Relaxed structures from a DFT study of Ti on Sb's site in Sb2Se3 (Pnma)

They can include metastable forms and reference structures, such as a clean host or a free molecule. Learned potentials proposed many of the starting structures, and made any amorphous part.

A periodic cell (23 Sb, 36 Se and 1 Ti atoms, charge +1), relaxed in DD-RSH-CAM:
60
Lattice="0 0 -11.609 0 -11.9659 0 -12.0115 0 0" pbc="T T T"
Sb -4.234 -8.941 -11.176
Sb -4.329 -4.963 -11.23
Sb -4.241 -0.999 -11.157
Se -10.458 -9.008 -10.961
Se -10.498 -5.025 -10.986
Se -10.481 -1.055 -10.958
Se -6.725 -9.186 -10.368
Se -6.731 -0.77 -10.359
Se -6.674 -4.998 -10.128
Sb -11.642 -11.002 -9.638
Sb -11.636 -7.013 -9.617
Sb -11.66 -3.034 -9.615
Se -3.518 -10.965 -9.367
Se -3.578 -7.022 -9.388
Se -3.597 -2.941 -9.366
Se -9.527 -10.983 -8.018
Se -9.512 -6.992 -8.029
Se -9.526 -3.007 -8.037
Sb -5.701 -6.969 -7.76
Sb -5.643 -10.941 -7.742
Sb -5.726 -2.975 -7.744
Se -0.64 -8.968 -7.277
Se -0.647 -4.986 -7.278
Se -0.648 -0.996 -7.28
Se -4.532 -4.965 -6.502
Se -4.504 -8.943 -6.408
Se -4.533 -0.981 -6.405
Sb -10.288 -8.993 -6.242
Sb -10.293 -5.001 -6.249
Sb -10.294 -1.021 -6.245
Sb -1.721 -10.945 -5.352
Sb -1.727 -6.967 -5.356
Sb -1.728 -2.962 -5.351
Se -7.55 -10.988 -5.198
Se -7.561 -7.013 -5.132
Se -7.579 -2.991 -5.146
Se -11.37 -10.972 -4.316
Se -11.387 -6.964 -4.308
Se -11.382 -3.009 -4.315
Sb -6.397 -9.015 -3.831
Sb -6.438 -4.999 -3.755
Sb -6.406 -0.999 -3.842
Se -2.475 -8.959 -3.563
Se -2.543 -4.971 -3.576
Se -2.478 -0.978 -3.566
Se -8.546 -4.981 -2.195
Se -8.378 -9.226 -2.029
Sb -0.34 -8.932 -1.988
Sb -0.425 -4.95 -1.989
Sb -0.342 -0.97 -1.979
Se -8.38 -0.762 -2.009
Se -5.14 -10.976 -1.704
Se -5.384 -6.962 -1.493
Se -5.392 -3.006 -1.495
Ti -7.173 -10.97 -0.602
Se -1.472 -10.929 -0.622
Se -1.547 -6.964 -0.62
Se -1.553 -2.927 -0.618
Sb -7.745 -7.024 -0.411
Sb -7.751 -2.961 -0.414

A periodic cell (23 Sb, 36 Se and 1 Ti atoms, net moment 1 μB), relaxed in DD-RSH-CAM:
60
Lattice="0 0 -11.609 0 -11.9659 0 -12.0115 0 0" pbc="T T T"
Sb -4.258 -8.946 -11.201
Sb -4.332 -4.956 -11.183
Sb -4.277 -0.976 -11.191
Se -10.458 -9.02 -10.954
Se -10.501 -5.03 -10.961
Se -10.484 -1.056 -10.949
Se -6.706 -9.122 -10.308
Se -6.721 -0.834 -10.302
Se -6.654 -4.989 -10.074
Sb -11.653 -11.008 -9.632
Sb -11.652 -7.022 -9.616
Sb -11.679 -3.039 -9.612
Se -3.497 -10.958 -9.395
Se -3.529 -7.024 -9.393
Se -3.554 -2.928 -9.379
Se -9.531 -10.986 -8.017
Se -9.519 -6.999 -8.034
Se -9.536 -3.01 -8.038
Sb -5.614 -10.939 -7.766
Sb -5.66 -6.959 -7.784
Sb -5.684 -2.969 -7.764
Se -0.643 -8.974 -7.269
Se -0.64 -4.992 -7.288
Se -0.646 -0.996 -7.272
Se -4.507 -4.956 -6.491
Se -4.477 -8.948 -6.421
Se -4.496 -0.965 -6.416
Sb -10.283 -8.994 -6.241
Sb -10.283 -5.006 -6.247
Sb -10.287 -1.029 -6.241
Sb -1.727 -6.973 -5.356
Sb -1.729 -2.961 -5.356
Sb -1.727 -10.947 -5.347
Se -7.548 -10.988 -5.165
Se -7.559 -7.01 -5.173
Se -7.577 -2.993 -5.174
Se -11.371 -10.972 -4.311
Se -11.382 -6.968 -4.311
Se -11.378 -3.011 -4.322
Sb -6.417 -9.008 -3.779
Sb -6.482 -5.002 -3.774
Sb -6.424 -1.001 -3.785
Se -2.466 -8.956 -3.557
Se -2.52 -4.972 -3.57
Se -2.465 -0.989 -3.561
Se -8.588 -4.985 -2.215
Se -8.453 -9.13 -2.077
Se -8.46 -0.854 -2.065
Sb -0.319 -8.932 -1.997
Sb -0.395 -4.954 -1.99
Sb -0.321 -0.971 -1.986
Se -5.139 -10.963 -1.722
Se -5.401 -6.954 -1.481
Se -5.406 -3.011 -1.48
Ti -7.255 -10.969 -0.572
Se -1.452 -10.929 -0.63
Se -1.527 -6.961 -0.63
Se -1.535 -2.934 -0.63
Sb -7.767 -7.049 -0.418
Sb -7.777 -2.939 -0.43

A periodic cell (23 Sb, 36 Se and 1 Ti atoms, charge -1), relaxed in DD-RSH-CAM:
60
Lattice="0 0 -11.609 0 -11.9659 0 -12.0115 0 0" pbc="T T T"
Sb -4.236 -8.857 -11.257
Sb -4.395 -0.806 -11.294
Sb -4.37 -4.821 -11.244
Se -10.476 -1.421 -11.011
Se -10.542 -5.371 -10.885
Se -6.696 -9.041 -10.374
Se -6.868 -0.684 -10.378
Se -6.708 -4.914 -10.137
Sb -11.7 -3.291 -9.758
Sb -11.481 -10.507 -9.715
Se -3.56 -6.917 -9.458
Se -3.54 -10.883 -9.449
Sb -11.839 -7.375 -9.389
Se -3.65 -2.791 -9.449
Se -9.629 -7.141 -7.971
Se -9.609 -3.103 -7.997
Se -9.519 -10.913 -7.929
Sb -5.676 -6.864 -7.851
Sb -5.629 -10.852 -7.765
Sb -5.708 -2.876 -7.787
Se -0.73 -1.044 -7.187
Se -0.729 -5.052 -7.121
Se -0.681 -9.024 -7.034
Se -4.419 -8.852 -6.533
Se -4.519 -4.859 -6.535
Se -4.483 -0.888 -6.448
Sb -10.361 -1.094 -6.259
Sb -10.351 -5.027 -6.188
Sb -10.271 -9.048 -6.098
Sb -1.766 -6.996 -5.258
Sb -1.743 -2.999 -5.26
Sb -1.761 -11.131 -5.213
Se -7.447 -10.876 -5.184
Se -7.494 -6.929 -5.203
Se -7.566 -2.873 -5.134
Se -11.36 -3.055 -4.259
Se -11.393 -11.065 -4.196
Se -11.448 -6.994 -4.142
Sb -6.231 -8.88 -3.899
Sb -6.46 -4.893 -3.767
Sb -6.374 -0.913 -3.754
Se -2.541 -9.047 -3.486
Se -2.537 -4.991 -3.439
Se -2.458 -1.076 -3.406
Se -8.3 -9.014 -2.278
Se -8.613 -4.919 -2.251
Sb -0.361 -9.054 -2.071
Se -8.463 -0.706 -2.094
Sb -0.378 -5.07 -1.902
Sb -0.225 -1.061 -1.74
Se -5.362 -10.83 -1.618
Se -5.382 -6.846 -1.517
Se -5.437 -2.909 -1.539
Se -1.489 -7.09 -0.567
Se -1.438 -10.968 -0.515
Ti -7.543 -10.812 -0.484
Sb -7.779 -6.954 -0.507
Se -1.564 -3.036 -0.531
Sb -7.876 -2.826 -0.457
Se -9.847 -9.932 -0.028

A periodic cell (23 Sb, 36 Se and 1 Ti atoms, charge -2, net moment 1 μB), relaxed in DD-RSH-CAM:
60
Lattice="0 0 -11.609 0 -11.9659 0 -12.0115 0 0" pbc="T T T"
Sb -4.271 -8.854 -11.278
Sb -4.382 -0.814 -11.325
Sb -4.355 -4.82 -11.201
Se -10.478 -1.408 -10.998
Se -10.55 -5.371 -10.868
Se -6.675 -8.989 -10.309
Se -6.801 -0.76 -10.328
Se -6.682 -4.908 -10.1
Sb -11.711 -3.287 -9.757
Sb -11.536 -10.476 -9.732
Se -3.534 -10.876 -9.477
Se -3.53 -6.908 -9.455
Sb -11.881 -7.366 -9.381
Se -3.592 -2.812 -9.437
Se -9.655 -7.141 -7.974
Se -9.607 -3.104 -8.004
Se -9.552 -10.904 -7.949
Sb -5.651 -6.849 -7.861
Sb -5.613 -10.843 -7.801
Sb -5.668 -2.876 -7.803
Se -0.737 -1.047 -7.178
Se -0.729 -5.049 -7.112
Se -0.691 -9.019 -7.014
Se -4.419 -8.848 -6.529
Se -4.501 -4.856 -6.512
Se -4.467 -0.873 -6.461
Sb -10.358 -1.095 -6.274
Sb -10.35 -5.023 -6.181
Sb -10.269 -9.048 -6.097
Sb -1.741 -3.012 -5.25
Sb -1.771 -11.138 -5.196
Se -7.455 -10.882 -5.178
Sb -1.77 -7.012 -5.25
Se -7.49 -6.93 -5.243
Se -7.556 -2.882 -5.171
Se -11.355 -3.051 -4.254
Se -11.392 -11.071 -4.194
Se -11.442 -6.994 -4.144
Sb -6.269 -8.879 -3.879
Sb -6.491 -4.897 -3.783
Sb -6.391 -0.92 -3.737
Se -2.535 -9.045 -3.478
Se -2.523 -4.991 -3.42
Se -2.443 -1.085 -3.392
Se -8.362 -8.938 -2.311
Se -8.629 -4.93 -2.267
Sb -0.333 -9.065 -2.071
Se -8.499 -0.79 -2.141
Sb -0.355 -5.075 -1.895
Sb -0.196 -1.056 -1.724
Se -5.312 -10.854 -1.619
Se -5.386 -6.832 -1.525
Se -5.437 -2.915 -1.543
Se -1.473 -7.096 -0.576
Se -1.453 -10.967 -0.534
Ti -7.591 -10.827 -0.486
Sb -7.782 -6.975 -0.518
Se -1.545 -3.036 -0.533
Sb -7.863 -2.806 -0.45
Se -9.929 -9.884 -0.04

A periodic cell (23 Sb, 36 Se and 1 Ti atoms, charge -3), relaxed in DD-RSH-CAM:
60
Lattice="0 0 -11.609 0 -11.9659 0 -12.0115 0 0" pbc="T T T"
Sb -4.352 -4.917 -11.23
Sb -3.779 -0.912 -11.159
Se -10.592 -8.986 -11.052
Sb -3.705 -8.975 -11.144
Se -10.611 -5.036 -10.982
Se -10.611 -1.05 -11.023
Se -6.832 -9.158 -10.279
Se -6.774 -0.684 -10.29
Se -6.651 -4.979 -10.083
Sb -11.845 -11.019 -9.675
Sb -11.786 -7.045 -9.584
Sb -11.767 -3.033 -9.58
Se -3.399 -10.93 -9.317
Se -3.435 -6.959 -9.345
Se -3.526 -2.92 -9.347
Se -9.556 -7.068 -8.151
Se -9.625 -11.016 -8.148
Se -9.542 -3.001 -8.148
Sb -5.757 -10.904 -7.918
Sb -5.631 -6.953 -7.835
Sb -5.722 -2.925 -7.788
Se -0.613 -5.022 -7.411
Se -0.68 -9.015 -7.303
Se -0.674 -1.003 -7.319
Se -4.552 -8.972 -6.465
Se -4.547 -4.92 -6.512
Se -4.597 -0.891 -6.475
Sb -10.3 -9.042 -6.314
Sb -10.285 -5.051 -6.307
Sb -10.295 -1.057 -6.322
Sb -1.716 -10.98 -5.287
Sb -1.734 -7.001 -5.328
Sb -1.733 -2.997 -5.34
Se -7.623 -10.958 -5.149
Se -7.584 -7 -5.075
Se -7.591 -2.913 -5.112
Se -11.32 -6.981 -4.463
Se -11.319 -3.072 -4.483
Se -11.329 -11.001 -4.366
Sb -6.445 -9.017 -3.768
Sb -6.446 -0.951 -3.791
Se -2.428 -8.937 -3.562
Sb -6.47 -4.994 -3.594
Se -2.438 -4.982 -3.558
Se -2.418 -1.067 -3.566
Se -8.58 -4.894 -2.108
Se -8.416 -9.215 -1.965
Sb -0.275 -4.96 -1.856
Se -8.413 -0.709 -1.944
Sb -0.222 -8.832 -1.832
Sb -0.232 -1.115 -1.829
Se -5.137 -10.917 -1.517
Se -5.41 -6.918 -1.5
Se -5.37 -2.944 -1.471
Se -1.506 -10.919 -0.629
Se -1.615 -6.96 -0.623
Se -1.63 -2.941 -0.575
Ti -7.194 -10.918 -0.389
Sb -7.717 -7.118 -0.321
Sb -7.716 -2.794 -0.347

A periodic cell (23 Sb, 36 Se and 1 Ti atoms, charge -3, net moment 2 μB), relaxed in DD-RSH-CAM:
60
Lattice="0 0 -11.609 0 -11.9659 0 -12.0115 0 0" pbc="T T T"
Sb -3.959 -8.854 -11.285
Sb -4.323 -0.91 -11.19
Sb -4.389 -4.894 -11.127
Se -10.465 -8.984 -11.042
Se -10.569 -4.987 -10.952
Se -10.559 -1.075 -10.945
Se -6.649 -9.133 -10.376
Se -6.75 -0.784 -10.276
Se -6.7 -5.019 -10.027
Sb -11.737 -10.952 -9.689
Sb -11.713 -7.031 -9.633
Sb -11.726 -3.034 -9.455
Se -3.513 -10.897 -9.39
Se -3.513 -6.995 -9.347
Se -3.651 -2.883 -9.325
Se -9.524 -10.922 -8.128
Se -9.513 -7.061 -8.136
Se -9.475 -3.007 -8.113
Sb -5.636 -10.881 -7.763
Sb -5.657 -6.998 -7.751
Sb -5.763 -2.939 -7.692
Se -0.598 -5.068 -7.415
Se -0.605 -0.947 -7.412
Se -0.667 -8.973 -7.235
Se -4.576 -4.98 -6.467
Se -4.466 -8.983 -6.372
Se -4.546 -0.952 -6.42
Sb -10.274 -9.019 -6.285
Sb -10.264 -5.039 -6.295
Sb -10.254 -1.008 -6.326
Sb -1.777 -2.974 -5.386
Sb -1.672 -10.98 -5.279
Sb -1.678 -6.975 -5.255
Se -7.556 -10.952 -5.156
Se -7.628 -2.922 -5.19
Se -7.591 -6.994 -5.143
Se -11.303 -3.006 -4.622
Se -11.284 -11.021 -4.371
Se -11.297 -6.922 -4.345
Sb -6.378 -9.025 -3.791
Sb -6.525 -4.998 -3.805
Sb -6.412 -1.003 -3.836
Se -2.434 -8.972 -3.552
Se -2.354 -1.112 -3.564
Se -2.399 -4.842 -3.548
Se -8.611 -4.912 -2.219
Se -8.414 -9.167 -2.071
Se -8.435 -0.846 -2.053
Se -5.086 -10.943 -1.755
Sb -0.341 -8.911 -1.754
Sb -0.219 -4.511 -1.812
Sb -0.162 -1.445 -1.758
Se -5.38 -6.906 -1.496
Se -5.422 -2.99 -1.426
Ti -7.186 -10.963 -0.579
Se -1.658 -7.025 -0.567
Se -1.531 -10.816 -0.492
Sb -7.838 -2.974 -0.47
Se -1.772 -2.953 -0.361
Sb -7.689 -7.182 -0.328

A periodic cell (23 Sb, 36 Se and 1 Ti atoms, charge +1), relaxed in HSE06:
60
Lattice="0 0 -11.609 0 -11.9659 0 -12.0115 0 0" pbc="T T T"
Sb -4.248 -8.935 -11.162
Sb -4.345 -4.965 -11.237
Sb -4.256 -0.998 -11.144
Se -10.498 -5.026 -10.966
Se -10.463 -9.008 -10.947
Se -10.484 -1.049 -10.945
Se -6.724 -9.18 -10.38
Se -6.73 -0.777 -10.369
Se -6.678 -4.995 -10.152
Sb -11.623 -11.001 -9.625
Sb -11.618 -7.016 -9.609
Sb -11.637 -3.031 -9.608
Se -3.523 -10.962 -9.375
Se -3.581 -7.019 -9.397
Se -3.605 -2.944 -9.382
Se -9.539 -10.983 -8.002
Se -9.528 -6.992 -8.011
Se -9.543 -3.009 -8.016
Sb -5.632 -10.944 -7.758
Sb -5.685 -6.971 -7.778
Sb -5.708 -2.971 -7.762
Se -0.643 -8.967 -7.266
Se -0.642 -4.986 -7.27
Se -0.647 -0.999 -7.27
Se -4.53 -4.965 -6.524
Se -4.507 -8.947 -6.43
Se -4.534 -0.979 -6.424
Sb -10.307 -8.994 -6.24
Sb -10.309 -5.003 -6.24
Sb -10.312 -1.02 -6.24
Sb -1.705 -10.947 -5.358
Sb -1.71 -6.965 -5.361
Sb -1.713 -2.963 -5.357
Se -7.549 -10.988 -5.175
Se -7.56 -7.011 -5.11
Se -7.578 -2.993 -5.124
Se -11.373 -10.97 -4.325
Se -11.389 -6.967 -4.316
Se -11.386 -3.007 -4.323
Sb -6.414 -9.013 -3.817
Sb -6.422 -1.001 -3.829
Sb -6.449 -4.998 -3.741
Se -2.459 -8.96 -3.582
Se -2.525 -4.97 -3.59
Se -2.461 -0.98 -3.583
Se -8.542 -4.981 -2.181
Se -8.375 -9.216 -2.029
Sb -0.362 -8.931 -1.993
Sb -0.442 -4.953 -1.993
Sb -0.364 -0.97 -1.983
Se -8.38 -0.772 -2.017
Se -5.131 -10.976 -1.697
Se -5.38 -6.964 -1.473
Se -5.386 -3.004 -1.472
Ti -7.161 -10.973 -0.612
Se -1.466 -10.929 -0.631
Se -1.545 -6.965 -0.634
Se -1.551 -2.931 -0.632
Sb -7.733 -7.024 -0.416
Sb -7.74 -2.96 -0.424

A periodic cell (23 Sb, 36 Se and 1 Ti atoms, atomic moments summing to 0.9 μB), relaxed in HSE06:
60
Lattice="0 0 -11.609 0 -11.9659 0 -12.0115 0 0" pbc="T T T"
Sb -4.278 -8.941 -11.197
Sb -4.346 -4.956 -11.188
Sb -4.299 -0.978 -11.187
Se -10.465 -9.017 -10.936
Se -10.502 -5.027 -10.943
Se -10.49 -1.055 -10.933
Se -6.707 -9.122 -10.319
Se -6.725 -0.833 -10.313
Se -6.65 -4.99 -10.084
Sb -11.637 -11.008 -9.624
Sb -11.635 -7.02 -9.605
Sb -11.661 -3.041 -9.603
Se -3.518 -10.957 -9.411
Se -3.542 -7.025 -9.408
Se -3.57 -2.927 -9.395
Se -9.548 -10.986 -8.002
Se -9.535 -6.999 -8.016
Se -9.551 -3.009 -8.021
Sb -5.599 -10.94 -7.776
Sb -5.641 -6.96 -7.795
Sb -5.666 -2.97 -7.775
Se -0.641 -8.974 -7.258
Se -0.637 -4.992 -7.275
Se -0.645 -0.997 -7.26
Se -4.504 -4.957 -6.507
Se -4.481 -8.949 -6.437
Se -4.499 -0.967 -6.435
Sb -10.298 -8.994 -6.238
Sb -10.298 -5.005 -6.241
Sb -10.303 -1.029 -6.236
Sb -1.715 -10.948 -5.352
Sb -1.712 -6.973 -5.36
Sb -1.716 -2.961 -5.36
Se -7.554 -7.012 -5.154
Se -7.574 -2.991 -5.156
Se -7.548 -10.989 -5.144
Se -11.376 -10.972 -4.323
Se -11.384 -6.968 -4.323
Se -11.381 -3.009 -4.333
Sb -6.433 -9.009 -3.773
Sb -6.497 -5 -3.771
Sb -6.439 -1.001 -3.779
Se -2.452 -8.957 -3.573
Se -2.503 -4.972 -3.585
Se -2.45 -0.988 -3.576
Se -8.574 -4.985 -2.201
Se -8.435 -9.124 -2.062
Se -8.439 -0.862 -2.052
Sb -0.335 -8.93 -2.004
Sb -0.41 -4.953 -1.997
Sb -0.339 -0.97 -1.992
Se -5.135 -10.963 -1.717
Se -5.402 -6.952 -1.466
Se -5.408 -3.014 -1.465
Ti -7.231 -10.969 -0.581
Se -1.445 -10.929 -0.643
Se -1.523 -6.961 -0.647
Se -1.529 -2.937 -0.646
Sb -7.753 -7.046 -0.418
Sb -7.767 -2.945 -0.431

A periodic cell (23 Sb, 36 Se and 1 Ti atoms, charge -1), relaxed in HSE06:
60
Lattice="0 0 -11.609 0 -11.9659 0 -12.0115 0 0" pbc="T T T"
Sb -4.255 -8.851 -11.252
Sb -4.39 -4.813 -11.252
Sb -4.419 -0.8 -11.291
Se -10.482 -1.432 -11.012
Se -10.542 -5.383 -10.869
Se -6.693 -9.031 -10.37
Se -6.869 -0.695 -10.374
Se -6.709 -4.916 -10.151
Sb -11.68 -3.3 -9.761
Sb -11.441 -10.468 -9.718
Se -3.56 -10.879 -9.461
Se -3.573 -6.913 -9.473
Se -3.66 -2.792 -9.466
Sb -11.816 -7.382 -9.375
Se -9.63 -3.108 -7.984
Se -9.535 -10.903 -7.918
Se -9.64 -7.14 -7.946
Sb -5.66 -6.863 -7.864
Sb -5.619 -10.854 -7.775
Sb -5.689 -2.875 -7.803
Se -0.733 -1.048 -7.177
Se -0.727 -5.053 -7.108
Se -0.677 -9.019 -7.027
Se -4.518 -4.86 -6.554
Se -4.428 -8.855 -6.549
Se -4.486 -0.888 -6.468
Sb -10.376 -1.097 -6.26
Sb -10.365 -5.024 -6.182
Sb -10.286 -9.047 -6.093
Sb -1.75 -6.996 -5.259
Sb -1.731 -2.996 -5.257
Sb -1.746 -11.138 -5.21
Se -7.443 -10.878 -5.169
Se -7.485 -6.923 -5.187
Se -7.559 -2.876 -5.118
Se -11.361 -3.052 -4.27
Se -11.396 -11.067 -4.206
Se -11.452 -6.996 -4.146
Sb -6.244 -8.878 -3.898
Sb -6.469 -4.891 -3.758
Sb -6.394 -0.913 -3.746
Se -2.532 -9.051 -3.502
Se -2.52 -4.988 -3.449
Se -2.442 -1.079 -3.413
Se -8.289 -9.002 -2.274
Se -8.596 -4.921 -2.234
Sb -0.381 -9.055 -2.069
Se -8.453 -0.724 -2.089
Sb -0.396 -5.072 -1.902
Sb -0.243 -1.062 -1.739
Se -5.361 -10.827 -1.61
Se -5.382 -6.85 -1.505
Se -5.446 -2.902 -1.52
Se -1.488 -7.091 -0.581
Se -1.438 -10.977 -0.531
Ti -7.534 -10.812 -0.476
Sb -7.764 -6.956 -0.509
Se -1.563 -3.041 -0.544
Sb -7.865 -2.827 -0.454
Se -9.832 -9.935 -0.041

A periodic cell (23 Sb, 36 Se and 1 Ti atoms, charge -2, atomic moments summing to 0.9 μB), relaxed in HSE06:
60
Lattice="0 0 -11.609 0 -11.9659 0 -12.0115 0 0" pbc="T T T"
Sb -4.402 -0.798 -11.352
Sb -4.292 -8.86 -11.29
Sb -4.366 -4.815 -11.201
Se -10.481 -1.429 -10.996
Se -10.549 -5.372 -10.849
Se -6.68 -8.991 -10.319
Se -6.802 -0.749 -10.344
Se -6.675 -4.903 -10.1
Sb -11.702 -3.295 -9.756
Sb -11.506 -10.426 -9.706
Se -3.546 -10.881 -9.495
Se -3.537 -6.913 -9.476
Se -3.603 -2.814 -9.455
Sb -11.85 -7.37 -9.356
Se -9.632 -3.102 -7.99
Se -9.56 -10.882 -7.94
Se -9.659 -7.137 -7.948
Sb -5.628 -6.853 -7.88
Sb -5.59 -10.85 -7.818
Sb -5.642 -2.88 -7.825
Se -0.736 -1.047 -7.171
Se -0.729 -5.049 -7.095
Se -0.688 -9.01 -7.003
Se -4.421 -8.858 -6.554
Se -4.501 -4.864 -6.532
Se -4.465 -0.878 -6.483
Sb -10.377 -1.091 -6.266
Sb -10.366 -5.015 -6.172
Sb -10.283 -9.045 -6.086
Sb -1.759 -11.154 -5.187
Se -7.463 -10.892 -5.156
Sb -1.754 -7.015 -5.25
Se -7.487 -6.927 -5.229
Sb -1.734 -3.009 -5.246
Se -7.56 -2.882 -5.147
Se -11.353 -3.041 -4.272
Se -11.392 -11.076 -4.201
Se -11.443 -6.989 -4.145
Sb -6.278 -8.881 -3.886
Sb -6.504 -4.898 -3.784
Sb -6.4 -0.923 -3.735
Se -2.534 -9.05 -3.492
Se -2.502 -4.987 -3.429
Se -2.434 -1.09 -3.399
Se -8.34 -8.935 -2.298
Se -8.608 -4.93 -2.255
Sb -0.364 -9.065 -2.079
Se -8.483 -0.786 -2.127
Sb -0.368 -5.08 -1.894
Sb -0.209 -1.056 -1.705
Se -5.327 -10.859 -1.603
Se -5.387 -6.842 -1.518
Se -5.437 -2.918 -1.527
Se -1.474 -7.101 -0.593
Se -1.454 -10.972 -0.55
Ti -7.605 -10.817 -0.478
Sb -7.769 -6.97 -0.528
Se -1.55 -3.043 -0.549
Sb -7.843 -2.8 -0.445
Se -9.931 -9.898 -0.033

A periodic cell (23 Sb, 36 Se and 1 Ti atoms, charge -3), relaxed in HSE06:
60
Lattice="0 0 -11.609 0 -11.9659 0 -12.0115 0 0" pbc="T T T"
Sb -4.365 -4.911 -11.248
Sb -3.773 -0.898 -11.168
Sb -3.709 -8.98 -11.149
Se -10.621 -8.991 -11.033
Se -10.615 -5.031 -10.961
Se -10.634 -1.042 -11.005
Se -6.842 -9.15 -10.258
Se -6.776 -0.686 -10.28
Se -6.632 -4.979 -10.086
Sb -11.816 -11.021 -9.659
Sb -11.763 -7.034 -9.57
Sb -11.748 -3.043 -9.564
Se -3.43 -6.961 -9.366
Se -3.518 -2.917 -9.368
Se -3.397 -10.922 -9.333
Se -9.633 -11.014 -8.141
Se -9.569 -7.065 -8.135
Se -9.557 -3 -8.135
Sb -5.712 -10.904 -7.938
Sb -5.593 -6.956 -7.864
Sb -5.685 -2.921 -7.825
Se -0.608 -5.019 -7.404
Se -0.68 -9.019 -7.303
Se -0.669 -1.003 -7.32
Se -4.54 -8.973 -6.49
Se -4.547 -4.917 -6.536
Se -4.582 -0.894 -6.509
Sb -10.316 -9.048 -6.318
Sb -10.302 -5.052 -6.291
Sb -10.309 -1.061 -6.321
Sb -1.705 -10.978 -5.3
Sb -1.717 -7.002 -5.339
Sb -1.713 -2.99 -5.346
Se -7.635 -10.955 -5.12
Se -7.58 -7.007 -5.053
Se -7.584 -2.909 -5.1
Se -11.317 -6.985 -4.476
Se -11.312 -3.065 -4.488
Se -11.333 -11.002 -4.382
Sb -6.476 -0.949 -3.778
Sb -6.471 -9.019 -3.743
Se -2.411 -8.937 -3.584
Sb -6.498 -4.995 -3.592
Se -2.41 -4.982 -3.58
Se -2.405 -1.063 -3.583
Se -8.565 -4.889 -2.088
Se -8.421 -9.189 -1.967
Se -8.414 -0.74 -1.957
Sb -0.306 -4.961 -1.857
Sb -0.268 -8.837 -1.823
Sb -0.279 -1.109 -1.821
Se -5.154 -10.92 -1.461
Se -5.411 -6.916 -1.493
Se -5.366 -2.946 -1.46
Se -1.526 -10.934 -0.636
Se -1.616 -6.955 -0.638
Se -1.63 -2.964 -0.603
Ti -7.221 -10.918 -0.352
Sb -7.69 -7.144 -0.308
Sb -7.69 -2.775 -0.343

A periodic cell (24 Sb and 36 Se atoms), relaxed in DD-RSH-CAM:
60
Lattice="0 0 -11.609 0 -11.9659 0 -12.0115 0 0" pbc="T T T"
Sb -4.31 -8.957 -11.173
Sb -4.31 -4.969 -11.173
Sb -4.31 -0.98 -11.173
Se -10.491 -9.008 -10.932
Se -10.491 -5.02 -10.932
Se -10.491 -1.031 -10.932
Se -6.634 -8.975 -10.146
Se -6.634 -4.986 -10.146
Se -6.634 -0.997 -10.146
Sb -11.606 -11.001 -9.606
Sb -11.606 -7.012 -9.606
Sb -11.606 -3.023 -9.606
Se -3.513 -10.959 -9.41
Se -3.513 -6.97 -9.41
Se -3.513 -2.982 -9.41
Se -9.553 -10.983 -8.008
Se -9.553 -6.994 -8.008
Se -9.554 -3.006 -8.008
Sb -5.567 -10.939 -7.807
Sb -5.567 -6.951 -7.807
Sb -5.567 -2.962 -7.807
Se -0.637 -8.972 -7.255
Se -0.637 -4.983 -7.255
Se -0.637 -0.995 -7.255
Se -4.472 -8.944 -6.47
Se -4.472 -4.955 -6.47
Se -4.472 -0.966 -6.47
Sb -10.318 -8.993 -6.244
Sb -10.318 -5.005 -6.244
Sb -10.318 -1.016 -6.244
Sb -1.693 -10.95 -5.365
Sb -1.693 -6.961 -5.365
Sb -1.693 -2.972 -5.365
Se -7.539 -11 -5.139
Se -7.539 -7.011 -5.139
Se -7.539 -3.022 -5.139
Se -11.375 -10.971 -4.355
Se -11.375 -6.983 -4.355
Se -11.375 -2.994 -4.355
Sb -6.445 -9.004 -3.802
Sb -6.445 -5.015 -3.802
Sb -6.445 -1.026 -3.802
Se -2.458 -8.96 -3.601
Se -2.458 -4.971 -3.601
Se -2.458 -0.983 -3.601
Se -8.498 -8.984 -2.199
Se -8.498 -4.995 -2.199
Se -8.498 -1.007 -2.199
Sb -0.406 -8.943 -2.003
Sb -0.406 -4.954 -2.003
Sb -0.406 -0.965 -2.003
Se -5.378 -10.968 -1.463
Se -5.378 -6.98 -1.463
Se -5.378 -2.991 -1.463
Se -1.52 -10.935 -0.677
Se -1.52 -6.946 -0.677
Se -1.52 -2.958 -0.677
Sb -7.701 -10.986 -0.436
Sb -7.701 -6.997 -0.436
Sb -7.701 -3.009 -0.436

A periodic cell (23 Sb, 36 Se and 1 Ti atoms, charge +1), relaxed in DD-RSH-CAM with forces of up to 0.14 eV/Å left:
60
Lattice="0 0 -11.609 0 -11.9659 0 -12.0115 0 0" pbc="T T T"
Sb -4.277 -8.935 -11.154
Sb -4.377 -4.963 -11.248
Sb -4.29 -0.988 -11.134
Se -10.456 -9.013 -10.929
Se -10.495 -5.025 -10.944
Se -10.482 -1.043 -10.927
Se -6.732 -9.176 -10.388
Se -6.742 -0.78 -10.375
Se -6.682 -4.994 -10.168
Sb -11.597 -11.001 -9.625
Sb -11.583 -7.016 -9.606
Sb -11.604 -3.031 -9.604
Se -3.534 -10.961 -9.38
Se -3.602 -7.024 -9.412
Se -3.63 -2.937 -9.398
Se -9.56 -10.984 -7.992
Se -9.543 -6.993 -7.998
Se -9.558 -3.009 -8.002
Sb -5.597 -10.945 -7.757
Sb -5.652 -6.971 -7.778
Sb -5.674 -2.972 -7.759
Se -0.642 -4.986 -7.258
Se -0.65 -1 -7.252
Se -0.645 -8.966 -7.248
Se -4.516 -4.966 -6.541
Se -4.501 -8.947 -6.447
Se -4.527 -0.979 -6.439
Sb -10.329 -8.997 -6.241
Sb -10.331 -5.006 -6.241
Sb -10.334 -1.022 -6.241
Sb -1.683 -10.944 -5.357
Sb -1.687 -6.965 -5.362
Sb -1.69 -2.959 -5.358
Se -7.55 -10.989 -5.16
Se -7.569 -7.011 -5.087
Se -7.588 -2.99 -5.098
Se -11.369 -10.971 -4.345
Se -11.385 -6.969 -4.338
Se -11.381 -3.007 -4.345
Sb -6.443 -9.016 -3.817
Sb -6.45 -0.997 -3.826
Sb -6.481 -4.998 -3.742
Se -2.44 -8.96 -3.595
Se -2.501 -4.97 -3.601
Se -2.441 -0.979 -3.595
Se -8.529 -4.981 -2.169
Se -8.362 -9.204 -2.025
Sb -0.386 -8.932 -1.999
Sb -0.467 -4.954 -1.995
Sb -0.39 -0.972 -1.988
Se -8.368 -0.785 -2.012
Se -5.134 -10.973 -1.683
Se -5.376 -6.964 -1.454
Se -5.38 -3.004 -1.454
Se -1.455 -10.93 -0.652
Se -1.539 -6.967 -0.655
Se -1.546 -2.933 -0.654
Ti -7.173 -10.973 -0.603
Sb -7.709 -7.019 -0.419
Sb -7.715 -2.966 -0.431
